Calculated properties

Compound & Space group & System & Functional & Computed min. direct gap [eV] & observed \\
\hline
In$_8$P$_3$As$_5$ & Amm2 & Amm2 order with 42% unlike pairs & r2SCAN & 0.396 & - \\
Zn$_2$SSe & P$\bar{4}$m2 & - & HSE06 & 2.785 & - \\
cuprite (Cu$_2$O) & - & -1.2% biaxial strain in the (110) plane & GW (G₀W₀@LDA) & 1.368 & unstrained Cu2O (cuprite, Pn-3m): band gap 2.1 eV \\
Sr$_2$InVO$_6$ & Fm$\bar{3}$m & - & HSE06 & 3.193 & - \\
ScInN$_2$ & P4/mmm & - & r2SCAN0 & 3.268 & - \\
LaYAl$_2$O$_6$ & P4/mmm & +3% biaxial strain in the (001) plane & GW (G₀W₀@PBE) & 4.554 & - \\
In$_5$Al$_3$N$_8$ & C2/m & +1% biaxial strain in the (010) plane & SCAN & 1.498 & - \\
TiO2 & P42/nmc & - & GW (G₀W₀@LDA) & 3.959 & TiO2 (anatase, I41/amd): smallest direct gap 3.98 eV (experiment quoted from earlier work) \\
InGa$_3$As$_4$ & P$\bar{4}$3m & -1.2% biaxial strain in the (001) plane & GW (G₀W₀@PBE) & 0.905 & In0.25Ga0.75As (alloy, F-43m): band gap 1.18 eV (film, strained on GaAs, optical measurement) \\
CaTiO$_2$S & P4/mmm & - & PBE & 1.292 & - \\
CsLuS$_2$ & P6$_3$/mmc & -3% biaxial strain in the (0001) plane & PBEsol & 2.398 & - \\
rocksalt MgSe & - & - & GW (G₀W₀@PBE) & 3.888 & MgSe (zinc blende, F-43m): band gap 4.05 eV (300 K) \\
CdZnTe$_2$ & P$\bar{4}$m2 & - & PBEsol & 0.861 & - \\
vacancy-ordered double perovskite Cs$_2$TeCl$_6$ & Fm$\bar{3}$m & -0.8% uniaxial strain along [110] & r2SCAN & 3.114 & - \\
Na$_2$CaOF$_2$ & P4/mmm & - & PBE+D3 & 2.180 & - \\
cubic K2SnBr6 & Fm-3m & -1.5% biaxial strain in the (110) plane, other dimensions held & RPBE & 1.110 & - \\